Computed values

Calculations on an ultrathin sheet of carbon (C) (uniaxial Δa/a0 = +1.5%, with a the shortest lattice vector) with LCBOP (force field) yield a frequency of the lowest Γ-point optical mode (negative values denote imaginary frequencies) of 824.3 cm⁻¹.

With PET-MAD-S 1.6+D3(BJ) (machine-learned potential), we obtain for Bi₂Sb₂S₃Te₃ (Cm) (uniaxial strain ∥ [010]: -1.5%) an average volume per atom of 29 Å3/atom.

With PBEsol, we obtain for β-lithium beryllium silicate a calculated Eg^dir of 6.286 eV.

With WC, we obtain for GaAlNP (R3m) a formation energy per atom of -0.5 eV/atom.

Experimentally, unstrained Au (Fm-3m) has a volume of 16.88 Å³/atom (293 K, diffraction). Calculations on face-centered cubic gold (ε_biax = +0.8% in the (001) plane) with PBEsol yield an average volume per atom of 17 Å3/atom.

With PBE0@PBE, we obtain for W₃MoSe₄Te₄ (Pmm2) (uniaxial strain ∥ [001]: -1%) a calculated energy band gap of 1.7 eV.

Calculations on 2H-tungsten telluride (P6₃/mmc) with rev-vdW-DF2 yield an average volume per atom of 25 Å3/atom.

With PBE, we obtain for TaRhCo2 (P4/mmm) a frequency of the lowest Γ-point optical mode (negative values denote imaginary frequencies) of 131.6 cm⁻¹.